First-principles data

InAlSe2, sheet by PBE (remark: doubtful) => CBM depth below vacuum 4.38 eV
ordered In0.5Al0.5P (P3m1, no. 156) by r2SCAN => volume per atom 23.0 Å³/atom
orthorhombic NiGe (Pnma) by SevenNet-0 (machine-learned potential) => volume per atom 13.6 Å³/atom; vs measured: volume = 13.40 Å³/atom (diffraction)
Li2Mo6P3Cl3 (Pm, no. 6), isolated sheet, thickness 1 layer by HSE06@PBE => theoretical energy gap 0.21 eV
ordered TaNSe0.25S0.75 (I4mm, no. 107) by PBEsol => B0 217 GPa
ordered Al0.5Ga0.5N (P3m1, no. 156) by MS2 => theoretical largest spacing between adjacent energy levels near the Fermi level 2.972 eV, theoretical ε(lowest unoccupied) − ε(highest occupied) 2.972 eV
β-molybdenum monoboride(001) slab, 9.2 Å slab by r2SCAN => work function φ 4.27 eV
copper(I) sulfide, slab model of the (001) surface, roughly 8 Å in thickness, outermost Cu sites occupied by Ag by HSE06 => theoretical direct band gap 1.629 eV
Zn3CS (R32, no. 155), neutral sulfur-site vacancy, 30-atom supercell by optB88-vdW => theoretical largest spacing between adjacent energy levels near the Fermi level 1.079 eV, theoretical ε(lowest unoccupied) − ε(highest occupied) 1.079 eV
GeAsSe, neutral As vacancy in a sheet, 24-atom cell, from the pure elements by SevenNet-l3i5+D3(BJ) (machine-learned potential) => E_f 0.74 eV
ordered Sn0.25Si0.75(11-20) slab (P3m1, no. 156), H-passivated thin film, t = 6.0 Å by r2SCAN => nucleus-to-nucleus film thickness excluding hydrogen atoms 4.219 angstrom, d_min (non-H atoms only) 2.356 angstrom
ordered Hf0.75Ti0.25Se2 (C2/m, no. 12), isolated sheet, 2 monolayers by PBE+D3(BJ) => work function φ 5.27 eV
lead selenide, isolated sheet by LDA (remark: doubtful) => CBM depth below vacuum 4.82 eV
M'-type yttrium tantalate by PBE => density 7.369 g/cm^3, mean NN distance 1.984 angstrom, a-axis length 5.141 angstrom, unit-cell parameter b 5.526 angstrom, cell parameter along the c axis 5.330 angstrom, lattice parameter β (conventional cell) 96.43 degrees; vs measured: a = 5.11, c = 5.292 Å (XRD, on the paper's own axes); YTaO4 (M' monoclinic, P2/c): density = 7.55 g/cm³ (lightly doped phosphor)
ordered Sn0.5Ge0.5S0.5Te0.5(11-20) slab (R3m, no. 160), 8.2 Å slab by LDA => CBM depth below vacuum 4.26 eV
BaFe2HfO6 (R3, no. 146), cobalt on the iron site (6-fold site), substitution level 1/6 by PBE => energy of substitution 1.29 eV